First-principles data

Ag2CuMnO4 (P2/m) | DFT (PBE) | formation enthalpy: -0.82 eV/atom
BaLaGaHfO6 (I-4) | r2SCAN meta-GGA | formation enthalpy: -3.25 eV/atom
defect chalcopyrite HgIn2Te4 (I-4) | DFT (PBE) | formation enthalpy: -0.30 eV/atom
RbKFe2O4 (F-43m) | r2SCAN meta-GGA | formation enthalpy: -1.68 eV/atom
Be2NiMn (F-43m, no. 216) | r2SCAN meta-GGA | formation enthalpy: -0.17 eV/atom
GaTcGe (I4mm, no. 107) | r2SCAN meta-GGA | formation enthalpy: -0.26 eV/atom
thorium monotelluride (Fm-3m, no. 225) | DFT (PBE) | formation enthalpy: -1.01 eV/atom
ilmenite-type MnGeO3 (R-3) | r2SCAN+U+rVV10 | formation enthalpy: -2.00 eV/atom
sodium aluminum hexahydride (P21/c, no. 14) | DFT (PBE) | formation enthalpy: -0.18 eV/atom [experiment: formation enthalpy -238 kJ/mol, or -0.247 eV per atom]
Cu4K5O9 (Immm, no. 71) | r2SCAN meta-GGA | formation enthalpy: -1.08 eV/atom
FeBa2KSe4 (I-42m, no. 121) | r2SCAN meta-GGA | formation enthalpy: -1.52 eV/atom
La2C3N6 (C2/m, no. 12) | r2SCAN+rVV10 | formation enthalpy: -0.95 eV/atom [experiment: La2C3N6 (phase not stated): formation enthalpy -229 kcal/mol (298 K)]
MoK2Cl4 (I4/mmm, no. 139) | r2SCAN+rVV10 | formation enthalpy: -1.80 eV/atom
CrLi2N2 (P42/nmc, no. 137) | r2SCAN meta-GGA | formation enthalpy: -0.61 eV/atom
KLaRu2O6 (Imm2) | r2SCAN meta-GGA | formation enthalpy: -1.92 eV/atom
KRbCsP (P-3m1, no. 164) | r2SCAN meta-GGA | formation enthalpy: -0.32 eV/atom
TlCo2PtO6 (P312) | r2SCAN meta-GGA | formation enthalpy: -0.99 eV/atom
SnAgAc3S7 (P63, no. 173) | HSE06 hybrid DFT | formation enthalpy: -1.73 eV/atom
ytterbium oxide (P-3m1, no. 164) | r2SCAN meta-GGA | formation enthalpy: -3.40 eV/atom [experiment: Yb2O3 (cubic, Ia-3): formation enthalpy -1814.5 kJ/mol (298 K)]
Sc7NCl12 (R-3, no. 148) | r2SCAN+rVV10 | formation enthalpy: -2.31 eV/atom
MoTe2 (P31m) | r2SCAN+D4 | formation enthalpy: -0.17 eV/atom [experiment: MoTe2 (P21/m): formation enthalpy -84 kJ/mol, or -0.2902 eV/atom (powder, 298.15 K, quoted from O'Hare and Hope)]
In2AgNaTe4 (I-42m, no. 121) | r2SCAN+rVV10 | formation enthalpy: -0.48 eV/atom
PuCs2F6 (P-3m1, no. 164) | r2SCAN meta-GGA | formation enthalpy: -3.55 eV/atom
AuLiF2 (P63/mmc, no. 194) | r2SCAN meta-GGA | formation enthalpy: -1.99 eV/atom
CuNa4P2 (R-3m, no. 166) | r2SCAN meta-GGA | formation enthalpy: -0.38 eV/atom
TaAuCl7 (P1, no. 1) | r2SCAN+D4 | formation enthalpy: -1.22 eV/atom
Al2ScYO6 (Pmc21, no. 26) | DFT (PBE) | formation enthalpy: -3.25 eV/atom
Cr3CuO6 (R3, no. 146) | r2SCAN+U | formation enthalpy: -1.97 eV/atom
germane (I-43m, no. 217) | r2SCAN+D4 | formation enthalpy: 0.10 eV/atom
Os2TaLu (Fm-3m, no. 225) | r2SCAN meta-GGA | formation enthalpy: -0.43 eV/atom
CuAgK2F6 (R3, no. 146) | r2SCAN meta-GGA | formation enthalpy: -2.16 eV/atom
TiS (P-6m2) | DFT (PBE) | formation enthalpy: -1.49 eV/atom [experiment: TiS (P63/mmc): formation enthalpy -1.41 eV/atom (298 K)]